Calculated properties

r²SCAN gives Zr2Ru5SiB2 (P4/mbm, No. 127) a V/N of 13 Å3/atom.
r²SCAN predicts that ZrCo4In (F-43m, No. 216) has a V/N of 14 Å3/atom.
r²SCAN gives Sc2Ni3PtSi4 (P-4m2) a V/N of 14 Å3/atom.
r2SCAN+rVV10 predicts that CsNaNpCl6 (P-31c, No. 163) has a V/N of 36 Å3/atom.
In the lab, C4H7I2NS2 (Cc) shows a volume of 15.58 Å³/atom (293 K, diffraction). r2SCAN+rVV10 predicts that C4H7I2NS2 (Cc, No. 9) has a V/N of 15 Å3/atom.
r2SCAN+rVV10 predicts that NaTlCaBr4 (Imma, No. 74) has a V/N of 33 Å3/atom.
r²SCAN predicts that LaPd3P (Aea2, No. 41) has a V/N of 19 Å3/atom.
r²SCAN gives NdScSi (I4/mmm, No. 139) a V/N of 24 Å3/atom.
r²SCAN predicts that CaSnF6 (P312, No. 149) has a V/N of 15 Å3/atom.
r²SCAN predicts that CoRuS4 (P21/c) has a V/N of 15 Å3/atom.
r2SCAN+U predicts that NaSnMoF6 (P-31c) has a V/N of 15 Å3/atom.
r2SCAN+rVV10 predicts that HgIrBr6 (C2/m) has a V/N of 29 Å3/atom.